With PET-OMat-S (machine-learned potential), we obtain for orthorhombic Al2 Ni1 Sr1 (#63) a bulk modulus B of 57 GPa.

Calculations on cubic Cr1 Sb1 Se1 (#198) with PET-OMat-S (machine-learned potential) yield a bulk modulus B of 70 GPa.

With PET-OMat-S+D3(BJ) (machine-learned potential), we obtain for NaAgIn2Te4 (I-42m) a bulk modulus B of 32 GPa.

Calculations on tetragonal Cu4 Pd5 (#139) with DFT (PBEsol) yield a bulk modulus B of 187 GPa.

With PET-MAD-S 1.6+D3(BJ) (machine-learned potential), we obtain for geikielite (MgTiO3) (#148) a bulk modulus B of 174 GPa. In experiments on it, the bulk modulus is 161 GPa (single crystal, high-pressure single-crystal X-ray diffraction).

Calculations on monoclinic La1 S4 Tl5 (#12) with DFT (PBEsol) yield a bulk modulus B of 22 GPa.

With DFT (PBEsol), we obtain for LaZrPd2Sb2 (P-3m1) a bulk modulus B of 104 GPa.

Calculations on orthorhombic Ag2 Fe1 Se4 Sn1 (#31) with PET-OMat-S (machine-learned potential) (remark: not the ground state) yield a bulk modulus B of 45 GPa.

Calculations on trigonal Cl6 Ge1 Sc1 Tl1 (#149) with PET-OMat-S (machine-learned potential) yield a bulk modulus B of 16 GPa.

Calculations on monoclinic Cd1 Pb3 Se1 Te3 (#8) with DFT (PBEsol) yield a bulk modulus B of 47 GPa.

With r2SCAN meta-GGA, we obtain for hexagonal Ge2 V1 (#180) a bulk modulus B of 147 GPa.

With SOGGA11, we obtain for rhombohedral As2 Au1 Cs5 (#166) a bulk modulus B of 8 GPa.

With PET-OMAD-S (machine-learned potential), we obtain for monoclinic Al8 Nb3 (#12) a bulk modulus B of 121 GPa.

Calculations on GdPd2Si3 (P6/mmm) with PET-OMat-S (machine-learned potential) yield a bulk modulus B of 114 GPa.

Calculations on orthorhombic Ag2 F5 Zn1 (#63) with SevenNet-l3i5 (machine-learned potential) yield a bulk modulus B of 40 GPa.

With MACE-MPA-0 (machine-learned potential), we obtain for monoclinic Be1 Cd4 Mg1 Te8 Zn2 (#8) a bulk modulus B of 39 GPa.

With DFT (PBEsol), we obtain for orthorhombic Au3 Cu5 In1 (#44) a bulk modulus B of 151 GPa.

Calculations on HgZn2S3 (P21) with PET-OMat-S (machine-learned potential) yield a bulk modulus B of 61 GPa.

Calculations on orthorhombic Cu2 Ni2 Rh1 Ta1 (#44) with MACE-MPA-0 (machine-learned potential) yield a bulk modulus B of 209 GPa.

Calculations on TiVN (P3m1) with r2SCAN meta-GGA yield a bulk modulus B of 228 GPa.

With MACE-MPA-0 (machine-learned potential), we obtain for monoclinic P4 Ti1 (#15) a bulk modulus B of 93 GPa.

Calculations on orthorhombic Au1 In3 Ni8 Zn4 (#71) with PET-OMat-S (machine-learned potential) yield a bulk modulus B of 135 GPa.

With DFT (PBEsol), we obtain for orthorhombic Au3 Cu2 Pd3 (#71) a bulk modulus B of 185 GPa.

Calculations on monoclinic Cu2 Se1 Sn1 Te3 Zn1 (#8) with PET-OMAD-S (machine-learned potential) yield a bulk modulus B of 54 GPa.

With MACE-MPA-0 (machine-learned potential), we obtain for orthorhombic Co4 Ga6 Sc1 Ti1 (#38) a bulk modulus B of 105 GPa.

Calculations on hexagonal Al1 Ir1 La1 (#189) with PET-OMat-S (machine-learned potential) yield a bulk modulus B of 102 GPa.

With rVV10, we obtain for AuTlBr4 (C2/m) a bulk modulus B of 18 GPa.

With DFT (PBEsol), we obtain for monoclinic Pb3 S2 Se1 (#15) a bulk modulus B of 57 GPa.

Calculations on rhombohedral Al2 Mo5 (#166) with EAM (force field) yield a bulk modulus B of 169 GPa.

With DFT-LDA, we obtain for tetragonal O1 Pb1 Sn1 Sr2 (#123) a bulk modulus B of 58 GPa.

Calculations on tetragonal Ge2 In1 La2 (#127) with MACE-MPA-0 (machine-learned potential) yield a bulk modulus B of 61 GPa.

Calculations on cubic Co1 Pd3 V12 (#202) with MACE-MPA-0 (machine-learned potential) yield a bulk modulus B of 159 GPa.